First-principles data

## Mg2SeTe (I-42d), +1.2% biaxial strain in the (001) plane
MACE-MPA-0 (machine-learned potential) results
strain-induced change in total energy: 1.102 meV/atom
mean in-plane stress σ∥ (positive = tensile): 0.479 GPa

## ordered In0.5Al0.5P0.75As0.25 (P-4m2, No. 115), uniaxial [110] strain of +1.5%
GGA-PBEsol results
calculated energy band gap: 1.0 eV

## ordered Sn0.5Ge0.25Si0.25O2 (Cmmm, No. 65)
DFT-LDA results
electron effective mass: 0.25 m₀

## AuB4 (R-3m)
TM results
formation enthalpy: 0.5 eV atom⁻¹

## YCdGa (P63mc, No. 186), pressurized to 4 GPa
HSE results
lowest q = 0 optical phonon frequency ν_opt (minus sign if imaginary): 102.2 1/cm

## TaRhRu (P63/mmc)
MS-PBEl results
volume: 15 Å³/atom

## ordered Cs0.5Li0.5I (Immm, No. 71)
r2SCAN+D3(BJ)-ATM results
electron effective mass: 0.37 m₀

## rutile GeO2 (P42/mnm), +1% biaxial strain in the (110) plane
r²SCAN results
volume: 10 Å³/atom
observed: unstrained GeO2 (P42/mnm): volume 9.23 Å³/atom (diffraction)

## VTiSn2C4 (P3m1, No. 156)
PET-OMat-S (machine-learned potential) results
remark: without LO-TO splitting
highest-frequency Γ mode without LO–TO splitting: 663 1/cm

## RbGaH4 (F-43m, No. 216)
GGA-PBEsol results
lowest q = 0 optical phonon frequency ν_opt (minus sign if imaginary): 80.25 1/cm
average ε∞: 2.827
n∞ (orientational average): 1.681
ne − no: 0.000

## TiSiC2 (P3m1, No. 156), pressurized to 9 GPa
r²SCAN results
remark: without LO-TO splitting
highest-frequency Γ mode without LO–TO splitting: 781 1/cm

## NbWSi2C4 (P3m1, No. 156)
PET-OMAD-S (machine-learned potential) results
lowest q = 0 optical phonon frequency ν_opt (minus sign if imaginary): 80.12 1/cm